compound & symmetry & case & functional & volume per atom [Å3/atom] & experimental value \\
\hline
rhombohedral Li2TaNbO6 & R3, rhombohedral & at p = 4 GPa & WC & 10.2 & - \\
rhombohedral Ge5Si9 & R3m, rhombohedral & +0.75% strain applied along the [0001] axis & PET-MAD-S 1.6 (machine-learned potential) & 21.1 & - \\
cubic Pb2TiSnO6 & Fm-3m, cubic & +1% strain applied along the [110] axis & DFT (PBEsol) & 12.8 & - \\
tetragonal yttrium orthotantalate & P-4m2, tetragonal & - & DFT (PBE) & 11.6 & YTaO4 (P2/c): volume = 12.22 Å³/atom (diffraction) \\